Computed values

[DFT-PBEsol] ordered Zr0.5Ti0.5C (P4/mmm, No. 123): mean atomic volume = 11.4 A^3/atom
[LAK] Sr2NCl (strontium nitride chloride) (R-3m, No. 166): mean atomic volume = 23.4 A^3/atom [experimental value: volume = 22.81 Å³/atom (diffraction)]
[DFT-PBEsol] AgAl3 (Pm-3m): mean atomic volume = 16.4 A^3/atom
[PET-OMat-S (machine-learned potential)] Al3AsP2 (P3m1, No. 156): mean atomic volume = 21.7 A^3/atom
[DFT-PBEsol] Al3Cu2 (P-3m1, No. 164): mean atomic volume = 14.5 A^3/atom
[r2SCAN+SOC] tetragonal LaC2 (I4/mmm), -1.2% biaxial strain in the (001) plane: mean atomic volume = 16.8 A^3/atom [experimental value: unstrained LaC2 (I4/mmm): volume = 16.95 Å³/atom (diffraction)]
[DFT-PBE] NbAs (P63/mmc): mean atomic volume = 18.2 A^3/atom [experimental value: NbAs (I41md): volume = 17.39 Å³/atom (diffraction)]
[EAM (force field)] L12 trititanium aluminide (Pm-3m, No. 221): mean atomic volume = 17.1 A^3/atom [experimental value: Ti3Al (P63/mmc): volume = 16.72 Å³/atom (300 K, diffraction)]
[DFT-PBEsol] hexagonal hafnium diboride: mean atomic volume = 9.7 A^3/atom [experimental value: volume = 9.90 Å³/atom (diffraction)]
[rigid-ion Morse (force field)] Ruddlesden-Popper barium orthostannate (I4/mmm, No. 139), +0.8% uniaxial strain along [001]: mean atomic volume = 16.4 A^3/atom [experimental value: unstrained Ba2SnO4 (I4/mmm): volume = 16.17 Å³/atom (diffraction)]
[DFT (LDA)] fluorite-type LaH2 (Fm-3m): mean atomic volume = 14.3 A^3/atom [experimental value: volume = 15.00 Å³/atom (diffraction)]
[r2SCAN+D4] rocksalt rubidium chloride (Fm-3m, No. 225): mean atomic volume = 35.8 A^3/atom [experimental value: volume = 35.60 Å³/atom (diffraction)]
[DFT-PBEsol] cubic SrF2 (Fm-3m), at 12 GPa: mean atomic volume = 14.1 A^3/atom [experimental value: SrF2 (Fm-3m) at ambient pressure: volume = 15.54 Å³/atom (diffraction)]
[DFT-PBEsol] cubic Laves phase V2Zr: mean atomic volume = 15.9 A^3/atom [experimental value: volume = 17.15 Å³/atom (diffraction)]
[PBE+D3] NaCl-type calcium selenide, -1% biaxial strain in the (001) plane: mean atomic volume = 25.5 A^3/atom
[DFT-PBE] wurtzite cadmium selenide (P63mc, No. 186): mean atomic volume = 29.9 A^3/atom [experimental value: volume = 28.05 Å³/atom (diffraction)]
[DFT-PBEsol] MgZnO2 (R-3m): mean atomic volume = 9.5 A^3/atom
[PET-MAD-S 1.6 (machine-learned potential)] SiTaV (P3m1, No. 156): mean atomic volume = 15.6 A^3/atom
[PET-OMAD-S (machine-learned potential)] PbPtSeTe (R3m, No. 160): mean atomic volume = 24.2 A^3/atom
[DFT-PBEsol] antifluorite potassium oxide: mean atomic volume = 21.3 A^3/atom [experimental value: volume = 22.22 Å³/atom (diffraction)]
[EAM (force field)] alpha-zirconium (P63/mmc, No. 194), +2% biaxial strain in the (0001) plane: mean atomic volume = 23.9 A^3/atom [experimental value: unstrained Zr (P63/mmc): volume = 23.28 Å³/atom (diffraction)]
[DFT-r2SCAN] BNi2Ti (Fm-3m, No. 225): mean atomic volume = 10.4 A^3/atom
[rev-vdW-DF2] CLu3Pb (Pm-3m, No. 221): mean atomic volume = 21.4 A^3/atom
[DFT-PBE] rocksalt cesium fluoride, at 1 GPa: mean atomic volume = 27.3 A^3/atom [experimental value: CsF (Fm-3m) at ambient pressure: volume = 27.11 Å³/atom (diffraction)]